Calculated properties

| crystal | space group | case | functional | remark | atomic volume [Å³/atom] | experimental value |
|---|---|---|---|---|---|---|
| cubic LaB$_6$ (lanthanum boride) | Pm-3m | - | PBEsol | - | 10 | volume = 10.26 Å³/atom (diffraction) |
| Fe5Ni3 | Cmmm | +1.2% biaxial strain in the (100) plane | LDA | doubtful | 10 | - |
| monoclinic YSc$_4$InN$_6$ (yttrium scandium indium nitride) | Cm | - | PET-OMat-S (machine-learned potential) | - | 12 | - |
| trigonal MgCdZnO$_3$ (magnesium cadmium zinc oxide) | P3m1 | -1.5% uniaxial strain along [1-100] | PBE | - | 11 | - |
| SnSiC2 | P3m1 | - | PBE | - | 13 | - |
| orthorhombic W$_2$MoSi$_6$ (tungsten molybdenum silicide) | C222 | -0.5% uniaxial strain along [001] | CHGNet 0.3.0 (machine-learned potential) | - | 14 | - |
| W2Mo2S3Te5 | Pm | +0.75% uniaxial strain along [100] | r2SCAN+D3(BJ) | - | 23 | - |
| monoclinic ordered In$_{0.5}$Ga$_{0.5}$N | Cm | -1.6% uniaxial strain along [100] | PET-OMat-S (machine-learned potential) | - | 14 | - |
| BaMnO₆SrW | F4̄3m | at a pressure of 8 GPa | SevenNet-0 (machine-learned potential) | - | 13 | - |
| trigonal ordered Hg$_{0.5}$Zn$_{0.5}$S$_{0.75}$Se$_{0.25}$ | P3m1 | - | Stillinger-Weber (force field) | - | 23 | - |
| trigonal ordered In$_{0.5}$Ga$_{0.25}$Al$_{0.25}$N | P3m1 | +0.8% biaxial strain in the (0001) plane | PBEsol | - | 13 | - |
| FeOCl | P2/c | - | rev-vdW-DF2 | - | 16 | FeOCl (Pmmn): volume = 16.47 Å³/atom (diffraction) |